Simulation summary

formula & space group & system & method & remark & result & experimental value \\
\hline
CuZr2 & C2/m, #12 & - & PET-MAD-S 1.6 (machine-learned potential) & without LO-TO splitting & highest optical phonon frequency at Γ 228 cm⁻¹ & - \\
zinc-blende MgTe & - & - & PBEsol+D3(BJ)-ATM & without LO-TO splitting & highest optical phonon frequency at Γ 250 cm⁻¹ & MgTe (phase not stated): zone-centre TO phonon = 235 cm⁻¹ (300 K, Raman spectroscopy) \\
hexagonal GaTe & P63/mmc & +2.4% uniaxial strain along [1-100] & LDA & doubtful: the gap is so narrow that the bands may be crossed or inverted & theoretical direct gap Eg,dir 0.308 eV & GaTe (P63/mmc): smallest direct gap = 1.45 eV (film, optical transmission) \\
NbW & Fd-3m, #227 & - & r2SCAN & without LO-TO splitting & highest optical phonon frequency at Γ 252 cm⁻¹ & - \\
Hf2TaMoS4Se4 & C2/m & - & PBEsol+SOC & not the ground state & theoretical bandgap energy 0.00 eV & - \\
MoPt8 & I4/mmm & - & EAM (force field) & - & frequency of the lowest Γ-point optical mode (negative values denote imaginary frequencies) 80.76 cm⁻¹ & - \\
6H-I2Pb & P3m1, #156 & - & LDA & - & theoretical direct gap Eg,dir 2.052 eV & I2Pb (hexagonal, P-3m1): band gap = 2.32 eV (298 K) \\
CuPt & Pmma, #51 & - & PBEsol+SOC & - & DOS near EF (about ±0.4 eV) 0.971 states/eV per atom & - \\